Calculated properties

Laves phase CsBi2 by DFT-PBE -> V/N 39.8 Å³ per atom
tetragonal Zr3Ti3In2C2 [#115], +0.75% isotropic strain within the (001) plane by DFT-PBEsol -> V/N 17.0 Å³ per atom
trigonal InAlSb2 [#156], -1% isotropic strain within the (0001) plane by DFT-PBEsol -> V/N 31.1 Å³ per atom
CuPt-ordered InGaAs2 [R3m], -1% biaxial strain in the (0001) plane by DFT-PBE -> V/N 26.3 Å³ per atom
rhombohedral LiYPCl [#160] by PBE+D3(BJ) -> V/N 21.2 Å³ per atom
orthorhombic Zn5S3SeTe [#44] by WC -> V/N 21.3 Å³ per atom
LiNbO3-type MgTiO3 by SevenNet-0 (machine-learned potential) -> V/N 10.6 Å³ per atom [experimental value: MgTiO3 (R-3): volume 10.25 Å³/atom (diffraction)]
rhombohedral K2ClBr [#166] by MACE-MPA-0 (machine-learned potential) -> V/N 35.1 Å³ per atom
Sr2AgInO4 [P4/mmm] by PW91 -> V/N 18.1 Å³ per atom
FeNi2 [I4/mmm] by CHGNet 0.3.0 (machine-learned potential) -> V/N 10.9 Å³ per atom
monoclinic Ta4WTi2C7 [#8], -0.8% isotropic strain within the (001) plane by PET-OMAD-S (machine-learned potential) -> V/N 10.5 Å³ per atom
tetragonal BaCaSn2O6 [#123] by MACE-MPA-0 (machine-learned potential) -> V/N 14.0 Å³ per atom
monoclinic Zn2SnGeO6 [#12], -2% axial strain in the [001] direction by DFT-r2SCAN -> V/N 11.3 Å³ per atom
rhombohedral Hg5SSe4 [#160] by PET-MAD-S 1.6 (machine-learned potential) -> V/N 29.0 Å³ per atom
rhombohedral Au4GaPb [#146] by PET-OMat-S (machine-learned potential) -> V/N 20.7 Å³ per atom
monoclinic GeSi2N4 [#6], -1% axial strain in the [010] direction by PET-OMAD-S (machine-learned potential) -> V/N 11.0 Å³ per atom